Computed values

Crystal & Space group & System & Theory & Remark & Result & experiment \\
\hline
NbP$_2$ (niobium diphosphide) & #12 & - & HISS+SOC & - & volume 15.6 Å³/atom & - \\
YTaN2O & Pmc21 & - & PBEsol & - & volume 12.4 Å³/atom & - \\
double perovskite YBa$_2$SbO$_6$ & #225 & - & r2SCAN & doubtful: two programs disagree under PBEsol & lowest optical phonon at the zone centre (negative if imaginary) 21.88 cm⁻¹ & - \\
ordered Cs$_{0.75}$Rb$_{0.25}$AsH & #1 & - & HSE06 & - & lowest optical phonon at the zone centre (negative if imaginary) 33.54 cm⁻¹ & - \\
ordered In$_{0.75}$Al$_{0.25}$As$_{0.5}$Sb$_{0.5}$ & #35 & +1% uniaxial strain along [010], other dimensions held & BEEF-vdW & doubtful: differences from other cells or methods may come from unequal k-meshes, smearings or other settings & lowest optical phonon at the zone centre (negative if imaginary) 41.46 cm⁻¹ & - \\
rock-salt calcium telluride & - & -3.6% biaxial strain in the (001) plane, other dimensions held & GW (G0W0@PBE) & - & calculated smallest direct gap 3.675 eV & - \\
GdTaO4 & P2/c & +3% shear strain between [010] and [100] & PBEsol+SOC & - & net moment 1.16 μB/atom & unstrained GdTaO4 (C2/c): saturation moment per atom 1.147 μB (powder, saturating magnetisation at 2 K and 9 T) \\
CsCl-type CoSi & Pm-3m & +0.5% uniaxial strain along [001] & HSE06 & - & lowest optical phonon at the zone centre (negative if imaginary) 275.4 cm⁻¹ & - \\
V$_3$Zr$_3$C$_5$N & #123 & - & HSE12 & - & net moment 0.26 μB/atom & - \\
Na2HgO2 & I4/mmm & -1.5% uniaxial strain along [100] & rVV10 & - & calculated band gap 1.59 eV & - \\
ZnAgSO$_4$F & #15 & on the lattice of NaZnSO4F & GW (G0W0@r²SCAN) & - & calculated smallest direct gap 5.625 eV & - \\
TaLaBa$_2$O$_6$ & #148 & +0.8% uniaxial strain along [1-100] & HSE06 & doubtful: the cells may differ in a second way, such as a distortion that only some of them made, so their differences needn't come from the stated change & calculated band gap 5.11 eV & - \\
MgCd2Te3 & Cmc21 & -2.25% uniaxial strain along [001], other dimensions held & TM & - & calculated smallest direct gap 1.720 eV & - \\
Ti$_4$N$_3$ & #139 & - & PBEsol & - & elastic constant C33 458.2 GPa; elastic constant C44 143.1 GPa; Poisson's ratio (Hill average) 0.276; longitudinal speed of sound in a polycrystal 8.993 km/s; transverse speed of sound in a polycrystal 5.002 km/s; elastic Debye temperature 756.5 K & - \\
CuAuCo & #156 & +1% biaxial strain in the (11-20) plane & PBEsol+DMFT & - & calculated band gap 0.00 eV & - \\
CoNiCuSn2 & P3m1 & +1% biaxial strain in the (11-20) plane & PBEsol & - & lowest optical phonon at the zone centre (negative if imaginary) 104.2 cm⁻¹ & - \\
trigonal W$_{2}$TiMoS$_{8}$ & P3m1 & - & r²SCAN+rVV10 & - & lowest optical phonon at the zone centre (negative if imaginary) 17.77 cm⁻¹ & - \\
SnHg$_2$CdTe$_4$ & #82 & on the lattice of CdHg2ZnTe4 & r2SCAN & - & calculated band gap 0.26 eV & - \\
ordered In$_{0.25}$Ga$_{0.25}$Al$_{0.5}$N & #82 & - & LDA (VWN) & - & calculated smallest direct gap 2.103 eV & - \\
BN (boron nitride) & #216 & +2.4% biaxial strain in the (110) plane, other dimensions held & r2SCAN & - & mean distance to the nearest neighbour 1.576 Å; shortest distance from B to its first shell of neighbours 1.576 Å; longest distance from B to its first shell of neighbours 1.603 Å & - \\
AlAgGeSe$_2$S$_2$ & #5 & - & SCAN0 & - & calculated band gap 3.76 eV & - \\
SnVS$_3$Se & #6 & - & rVV10 & - & lowest optical phonon at the zone centre (negative if imaginary) -104.1 cm⁻¹ & - \\
Sc$_3$LuO$_6$ & #148 & - & LDA & doubtful & hole mass (harmonic mean over directions) 1.195 m_e & - \\
MgAg2SiS4 & I-4 & - & LAK & - & calculated band gap 2.62 eV & - \\
PtIr$_2$Sc$_4$ & #166 & - & r2SCAN & - & phonon-limited resistivity at 300 K 15.7 μΩ cm & - \\
AuBa$_2$As & #166 & - & PBEsol & - & lowest optical phonon at the zone centre (negative if imaginary) 57.46 cm⁻¹ & - \\
InCuNiHf & #216 & -1% biaxial strain in the (001) plane & HISS+SOC & - & calculated band gap 0.00 eV & - \\
HfSH$_2$ & #160 & on the lattice of HfSeH2 & r2SCAN & without LO-TO splitting & top optical phonon 1382 cm-1 & - \\
Hf3NbCN3 & P3m1 & on the lattice of Hf3ZrCN3 & HSE06 & - & density of states within about 0.2 eV of the Fermi level 0.191 states/eV per atom & - \\
HgMg$_2$SeTe$_2$ & #8 & on the lattice of Cd2HgSeTe2 & HSE12s & - & calculated band gap 1.74 eV & - \\
Ti2IrB2 & P4/mbm & - & SevenNet-0 (machine-learned potential) & doubtful: it relaxed to a cell whose proportions differ from the given one's by over 8%; without LO-TO splitting & top optical phonon 604 cm-1 & - \\
Al$_2$Cd$_2$S$_2$Se$_3$ & #164 & - & PBEsol+D3(BJ) & - & lowest optical phonon at the zone centre (negative if imaginary) 38.05 cm⁻¹ & - \\